Calculated properties

crystal & symmetry & expt. & functional & formation energy per atom [eV atom⁻¹] \\
\hline
Nb$_{2}$Te$_{6}$I & #14 & - & r²SCAN+rVV10 & -0.5 \\
Y2CuAs2 & P63/mmc & - & DFT (r2SCAN) & -1.3 \\
intermetallic Mg$_{14}$ZnAl & #38 & - & DFT (r2SCAN) & 0.0 \\
Sr2YMn2AlO7 & Ima2 & - & r²SCAN+U & -3.0 \\
rubidium potassium bismuth sulfide (RbKBi$_{2}$S$_{4}$) & #5 & - & r²SCAN+rVV10 & -0.9 \\
AgClF & C2/c & - & DFT (r2SCAN) & -0.9 \\
ordered Cs$_{0.75}$Li$_{0.25}$F & #12 & - & DFT (r2SCAN) & -2.9 \\
Na2CaNpSe4 & P2/m & - & r²SCAN+rVV10 & -1.7 \\
barium platinum silicide (Ba$_{2}$PtSi) & #38 & - & DFT (r2SCAN) & -0.8 \\
bismuth scandium iridium oxide (BiSc$_{2}$IrO$_{8}$) & #65 & - & DFT (r2SCAN) & -2.1 \\
intermetallic Y$_{3}$Mg$_{4}$Ni$_{4}$ & #71 & - & DFT (r2SCAN) & -0.2 \\
intermetallic Ti$_{10}$AuSn$_{6}$ & #162 & - & DFT (r2SCAN) & -0.4 \\
intermetallic Pd$_{2}$Au$_{8}$In & #12 & - & DFT (r2SCAN) & -0.1 \\
potassium gallium bismuth hydride (KGaBiH) & #156 & - & r²SCAN+rVV10 & -0.3 \\
LaMgAg & P-62m & - & DFT (r2SCAN) & -0.3 \\
cesium barium nickel hydride (CsBa$_{2}$Ni$_{2}$H$_{11}$) & #139 & - & DFT (r2SCAN) & -0.4 \\
FePd3Pt4 & C2/m & - & DFT (r2SCAN) & -0.1 \\
cobalt sulfide (Co$_{2}$S$_{3}$) & #60 & Co2S3 (phase not stated): formation enthalpy = -51 kcal/mol (298 K) & DFT (r2SCAN) & -0.5 \\
CaGaNpCl6 & P-31c & - & r²SCAN+rVV10 & -2.1 \\
intermetallic ScPd$_{5}$Ag$_{2}$ & #139 & - & DFT (r2SCAN) & -0.5 \\
protactinium plutonium chloride (PaPuCl$_{5}$) & #11 & - & r²SCAN+rVV10 & -2.2 \\
Mn2TiSe4 & Cm & - & DFT (r2SCAN) & -1.0 \\
copper gold germanide (CuAu$_{4}$Ge) & #12 & - & DFT (r2SCAN) & 0.1 \\
sodium gold telluride (NaAuTe) & #194 & - & r²SCAN+rVV10 & -0.6 \\
La3Y13 & Amm2 & - & DFT (r2SCAN) & 0.0 \\
intermetallic MnRhPtCu & #47 & - & DFT (r2SCAN) & -0.3 \\
Eu$_{2}$Be$_{2}$GeO$_{7}$ & #113 & - & DFT (r2SCAN) & -2.8 \\
hafnium tin silicide (Hf$_{6}$Sn$_{2}$Si) & #189 & - & DFT (r2SCAN) & -0.6 \\
SrYAgSeS2 & Cmcm & - & DFT (r2SCAN) & -1.8 \\
intermetallic PdIn & #198 & PdIn (Pm-3m): formation enthalpy = -122.8 kJ/mol (powder, 320 K, liquid-tin solution calorimetry) & DFT (r2SCAN) & -0.6 \\
Ba2LaF7 & P21/c & - & DFT (r2SCAN) & -4.3 \\
intermetallic Ti$_{2}$PdPtZn$_{4}$ & #115 & - & DFT (r2SCAN) & -0.5 \\